Task: estimate the DD-RSH-CAM result for Ga6Al2N5P3 (space group Pm).
Answer: calculated largest gap near EF 1.088 eV and calculated ε(lowest unoccupied) − ε(highest occupied) 1.088 eV

Q: What does HSE give for FeSi-type RuSi (space group P213)?
A: The calculated largest gap near EF is 0.761 eV and the calculated ε(lowest unoccupied) − ε(highest occupied) is 0.761 eV.
In the lab, it shows a band gap of 0.26 eV (electrical transport).